Computed values

triclinic AgHf14O32Zr in P1 | PBE0 (remark: the magnetic order is undecided) | total magnetic moment per atom 0.02 μB per atom
Sr7Cu8FeO16 in Fmm2 | r²SCAN+U | modulus of rigidity 63 GPa | elastic modulus (E) 158 GPa
Mg8Cd4Zn3SnS16 in Cm, no spin | r²SCANh | mean atomic volume 23.0 Å³/atom
triclinic ordered GeSe0.875S0.125 in P-1 | evGW0 | computed electronic band gap 1.64 eV
tetragonal MgO4SnZn in P4_122, neutral zinc vacancy | DFT-r2SCAN | vacancy-induced change in total magnetic moment 2 Bohr magnetons
rhombohedral MgO3Pb in R-3 | DFT-r2SCAN | high-frequency relative permittivity 4.79 | lowest optical phonon frequency at Γ 106 cm⁻¹ | top of the phonon spectrum at Γ with the LO–TO correction applied 600 cm⁻¹
(0 0 1) tetragonal AgAlSe4Si surface in I-4 | r²SCAN+rVV10 | surface energy per unit area 0.41 J m-2
hcp Gd | r²SCAN+rVV10 | mean atomic volume 33.2 Å³/atom; vs measured: volume = 33.10 Å³/atom (diffraction)
tetragonal Ca2O4Ti in I4/mmm | r²SCAN+rVV10 | mean atomic volume 12.3 Å³/atom
orthorhombic NiSr4Zn3 in Pmm2 | DFT-PBEsol | enthalpy of formation -0.13 eV/atom
cubic CoFe in Fd-3m, Ag at infinite dilution | DFT-r2SCAN | solution energy of Ag relative to its pure element 1.64 eV | dissolution energy of silver at saturation 1.64 eV | ΔV per Ag atom 6.3 Å3
HfRuBi in F-43m | DFT-r2SCAN | modulus of rigidity 39 GPa | elastic modulus (E) 106 GPa
(1 0 7) tetragonal Co3Fe2 surface in I4/mmm | DFT-r2SCAN | surface energy per unit area 2.81 J m-2
Dy2Sn2O7 in Fd-3m | DFT-r2SCAN | mean atomic volume 12.8 Å³/atom
(1 0 0) monoclinic Ga5O12Sc3 surface in Cm | DFT-r2SCAN | surface energy per unit area 0.68 J m-2
CuIrO4 in Cmmm | DFT-r2SCAN | bulk elastic modulus 208 GPa
triclinic AlCu2InS2Se2 in P1 | HSE06 with spin-orbit coupling | minimum direct gap minus fundamental gap from HSE06 with spin-orbit coupling 0.00 eV | spin–orbit lowering of the HSE06 gap Eg 0.02 eV
cubic Fe3MgO12Sr4 in Im-3m | DFT-r2SCAN | computed electronic band gap 0.00 eV
monoclinic GaO4Ru in P2_1/c | DFT-r2SCAN | largest local moment 1.40 Bohr magnetons | saturation magnetization 0.00 T | magnetic energy difference ΔE = E_other − EFM (lowest-energy other order) -157 meV per magnetic atom
defect chalcopyrite Al2CdS4 | DFT-r2SCAN | bulk elastic modulus 44 GPa; vs measured: bulk modulus = 44.6 GPa (tetragonal)
monoclinic BiKO2 in C2/c | an optimally tuned hybrid with spin-orbit coupling | computed electronic band gap 3.30 eV
CaNiO6Si2 clinopyroxene | r²SCANh | largest local moment 1.73 Bohr magnetons | saturation magnetization 0.00 T | magnetic energy difference ΔE = E_other − EFM (lowest-energy other order) -2 meV per magnetic atom
Ca3V2O8 in R-3m | DFT-r2SCAN | mean atomic volume 13.9 Å³/atom
tetragonal Cu2Si2Zr in I4/mmm | DFT-r2SCAN (remark: −0.22 eV on another face) | hydrogen adsorption energy calculated with the r²SCAN functional -0.60 eV
rhombohedral AsSbSe2Te in R3m | r²SCAN+D4 | crystal density 5.93 g/cc | E_hull (compound itself excluded from the hull) 9 meV per atom
(0001) rhombohedral CsPrSe2 surface in R-3m | r²SCAN+rVV10 | surface energy per unit area 0.49 J m-2
MoRu3 in P-6m2, interstitial F | DFT-r2SCAN | binding energy for single-F insertion -0.87 eV | relaxation volume of one F interstitial 12.2 Å3 | change in total magnetization of the cell upon insertion of one F atom 0.00 Bohr magnetons
rhombohedral Cu3SeTe3V in R3m | DFT-HSE06 | computed electronic band gap 1.11 eV
chalcopyrite BeP2Sn | DFT-HSE06 | computed electronic band gap 1.62 eV
CaAl2Si2-type As2BaCd2 | DFT-r2SCAN | minimum site-exchange energy of two unlike atoms 3.10 eV
CInTi2 MAX phase | DFT-r2SCAN | bulk elastic modulus 138 GPa; vs measured: bulk modulus = 148 GPa (211 MAX phase, hexagonal, powder, 300 K, high-pressure synchrotron XRD in DAC)
(1 0 3) orthorhombic IrMgNi surface in Imma | r²SCAN+rVV10 | WF 4.46 eV